Calculated properties

CrMo2W (F-43m), (001)-plane biaxial strain: -2.25%
functional: BEEF-vdW
theoretical band gap: 0.00 eV

rutile TiO2 (P42/mnm), +3.6% shear strain between [110] and [001]
functional: LC-ωPBE
theoretical band gap: 8.76 eV
experimental value: unstrained TiO2 (P42/mnm): band gap = 2.98 eV (powder, diffuse reflectance)

Ti3S2O4 (C2/m)
functional: HSEsol
theoretical band gap: 2.21 eV

Cs2Li3AgCl4I2 (P1)
functional: DFT (r2SCAN)
theoretical band gap: 4.19 eV

Ag2SiS3 (Cmc2_1)
functional: HISS
theoretical band gap: 2.88 eV

SnGe (P-3m1), at 4 GPa
functional: DFT-PBEsol
theoretical band gap: 0.00 eV

GaInCa2N2 (P4mm), at a pressure of 3 GPa
functional: DFT (LDA)
theoretical band gap: 0.00 eV

NbTlO4 (P2/c)
functional: TASK
theoretical band gap: 3.05 eV

GaLi2BS4 (I-4), same cell size and shape as Li2ScBS4
functional: hybrid DFT (HSE06)
theoretical band gap: 4.46 eV

Sn2Pb3MgSe6 (P3m1), +5.4% shear, axes [11-20] and [1-100]
functional: HISS
remark: doubtful: the cells may differ in a second way, such as a distortion that only some of them made, so their differences needn't come from the stated change
theoretical band gap: 0.28 eV

VRhBa2O6 (Fm-3m), same cell size and shape as Ba2RhNbO6
functional: DFT (LDA)
remark: doubtful: the gap is so narrow that the bands may be crossed or inverted
theoretical band gap: 0.04 eV

PbCaNa2Br6 (R3)
functional: hybrid DFT (HSE06)
theoretical band gap: 4.84 eV

GeZr2TiO8 (Cmm2), on the lattice of HfZr2TiO8
functional: vdW-DF-cx
theoretical band gap: 1.96 eV

CuCaO2 (P4/mmm), uniaxial [110] strain of +1.5%, laterally clamped
functional: hybrid DFT (HSE06)
theoretical band gap: 0.00 eV
experimental value: unstrained CuCaO2 (P4/mmm): band gap = 1.5 eV

Pb4S3Se (Pmmm)
functional: r2SCAN+SOC
remark: doubtful: the gap is so narrow that the bands may be crossed or inverted
theoretical band gap: 0.09 eV

BN (Fmm2), at 2 GPa
functional: AK13
theoretical band gap: 4.52 eV
experimental value: BN (phase not stated) at ambient pressure: band gap = 6.4 eV (300 K, indirect)

stannite Cu2ZnGeSe4 (I-42m), -1% biaxial strain in the (001) plane
functional: HISS
theoretical band gap: 1.45 eV
experimental value: unstrained Cu2ZnGeSe4 (I-4): band gap = 1.38 eV (powder, diffuse reflectance)

BAl4Sb5 (I-4)
functional: hybrid DFT (HSE06)
theoretical band gap: 1.58 eV

Cu2SrS2 (P-3m1)
functional: DFT-PBEsol
theoretical band gap: 0.93 eV

solid hydrogen peroxide (HO) (P4_12_12), at a pressure of 4 GPa
functional: MGGAC
theoretical band gap: 6.08 eV

TiRh2Al3 (P4/mmm)
functional: r2SCAN+rVV10
theoretical band gap: 0.00 eV

AlNiCrTi (F-43m), uniaxial [001] strain of +2.4%, laterally clamped
functional: DFT-PBEsol
theoretical band gap: 0.00 eV

PdTiGe (P-62m), uniaxial [11-20] strain of +1%, laterally clamped
functional: DFT (r2SCAN)
theoretical band gap: 0.00 eV

ZnCuTiMg (F-43m)
functional: hybrid DFT (HSE06)
theoretical band gap: 0.00 eV